Computed values

ordered Ga0.5Al1.5O3 (space group No. 146), (0001) plane strained biaxially by +1.5%, remaining dimensions unchanged; MACE-MPA-0 (machine-learned potential); lowest optical phonon frequency at Γ (imaginary shown as negative) 198.7 cm^-1
AlBN2 (space group No. 51); rev-vdW-DF2 (remark: without LO-TO splitting); highest Γ-point phonon frequency 1257 cm^-1
KHg2 (space group No. 74), -2.4% uniaxial strain parallel to [100]; PBE; lattice constant a 5.241 Å; length of lattice vector b 8.183 Å; length of lattice vector c 9.606 Å; crystal density 7.098 g/cm3; mean nearest-neighbour distance 3.310 Å; minimum distance from Hg to its nearest neighbors 3.118 Å [experiment: KHg2 (Imma): a = 5.16, b = 8.1, c = 8.77 Å (diffraction, on the paper's own axes); unstrained KHg2 (α, KHg2 type, orthorhombic, Imma): density 7.95 g/cm³]
HfSi6C7 (space group No. 160); GFN1-xTB (tight binding); calculated Eg 1.24 eV
Hg3SeTe2 (space group No. 156), -2.4% uniaxial strain parallel to [0001]; PBEsol; V/N 32.3 Å3/atom
ScCuTe2 (space group No. 156), +1% uniaxial strain parallel to [11-20]; PBE; average lateral strain -0.319 %
ordered Ga0.25Al0.75N (space group No. 215), +1.8% shear, axes [001] and [110]; PBE; hole effective mass mh* harmonically averaged over directions 0.688 m0
MoRu2IrO8 (space group Pmmm); SevenNet-0 (machine-learned potential); V/N 11.2 Å3/atom